[RPBE+SOC] Pd (Fm-3m, no. 225), under 2.5 GPa: calculated band gap = 0.00 eV; vs experiment: Pd (Fm-3m) at ambient pressure: band gap = 0 eV (a metal, no gap)
[DFT (PBEsol)] PdIr3GeSi (Pmma, no. 51), fixed PdNi3GeSi cell: calculated band gap = 0.00 eV
[HSE06@PBE] Si3CO8 (C2, no. 5): calculated band gap = 7.86 eV
[HSE06@PBE] SnSi3O8 (P-4m2), at 6 GPa: calculated band gap = 5.62 eV
[PBE+rVV10L] LiAg7 (Fm-3m, no. 225), +4.5% [001]/[110] shear strain: calculated band gap = 0.00 eV
[DFT-LDA] TaWCo3Cu (R3m, no. 160), +1% (0001) biaxial strain: calculated band gap = 0.00 eV
[rSCAN] InNbS4 (Cmmm, no. 65): calculated band gap = 0.00 eV
[DFT (PBEsol)] Zn7S4Se3 (R3m, no. 160), +0.75% (0001) biaxial strain: calculated band gap = 1.39 eV
[rVV10] W3ReS8 (P-6m2), at 4.5 GPa: calculated band gap = 0.00 eV
[HSE06@PBE] calcite-type LuBO3: calculated band gap = 6.87 eV
[HSEsol] hexagonal InN, +3% (0001) biaxial strain (remark: doubtful: the step to a band edge, which was taken from another method's bands, may not hold here): calculated band gap = 0.40 eV; vs experiment: unstrained InN (P63mc): band gap = 0.7 eV (approximate)
[LAK] In5P4As (I-4m2, no. 119): calculated band gap = 1.07 eV
[DFT (PBE)] TaNbP2 (Imm2), Imm2 order with 50% unlike pairs: calculated band gap = 0.00 eV
[r²SCAN0] CaLa2TiO6 (R-3, no. 148): calculated band gap = 5.89 eV
[DFT-LDA] HfSSe (P3m1): calculated band gap = 0.32 eV
[SCAN] HfWSe2Te2 (P3m1, no. 156): calculated band gap = 0.00 eV
[DFT (PBE)] Mg3Cd2Zn3O8 (P3m1, no. 156), -1.5% [1-100] uniaxial strain: calculated band gap = 0.65 eV
[DFT (PBE)] AgCuHgI4 (P222, no. 16): calculated band gap = 0.59 eV
[r2SCAN meta-GGA] Ta3VO10 (Amm2, no. 38): calculated band gap = 2.33 eV
[r²SCAN+SOC] ZrTa2C3 (P-3m1), +2.4% uniaxial strain along [0001], other dimensions held: calculated band gap = 0.00 eV
[BLYP] Pt3Ni5Ge3Si5 (Pm, no. 6), +1.5% biaxial strain in (001), no Poisson relaxation: calculated band gap = 0.00 eV
[rev-vdW-DF2] WMoP2Br2 (P-6m2), at 1.5 GPa: calculated band gap = 0.00 eV
[HSE06@PBE] HfW2S3Se3, freestanding sheet, +1% equibiaxial in-plane strain: calculated band gap = 0.74 eV
[HSE06@PBE] Al3GaP4 (Cm, no. 8), under uniaxial strain of +3.6% in the [010] direction, other dimensions fixed: calculated band gap = 2.11 eV
[PBE+D3(BJ)] VSnS4 (P3m1, no. 156), +1% (0001) biaxial strain: calculated band gap = 0.00 eV
[HSE03] MoSe2, sheet, +0.5% uniaxial strain along a shortest lattice vector: calculated band gap = 1.72 eV
[HSEsol] CSi2O6 (C222, no. 21): calculated band gap = 7.85 eV
[PBE+D3(BJ)] CaCdBr4 (C2/m, no. 12), fixed CaCdCl4 cell: calculated band gap = 3.08 eV
[GW (G0W0@PBE)] cubic BaTiO3: calculated band gap = 3.02 eV; vs experiment: band gap = 3.41 eV (thermal gap from high-temperature equilibrium conductivity (above 600 C), conductivity minimum vs PO2)
[HSE06@PBE] Ga2TeSe (P3m1, no. 156), -0.8% [11-20] uniaxial strain: calculated band gap = 0.72 eV; vs experiment: GaTe0.5Se0.5 (alloy, monoclinic, C2/m): band gap = 1.8 eV (nanostructure, photoluminescence)
[LAK] PtGe3Se3Te (P4/mmm, no. 123): calculated band gap = 0.00 eV
[r2SCAN meta-GGA] Ru5Ir (P-6m2, no. 187), +0.8% [1-100] uniaxial strain: calculated band gap = 0.00 eV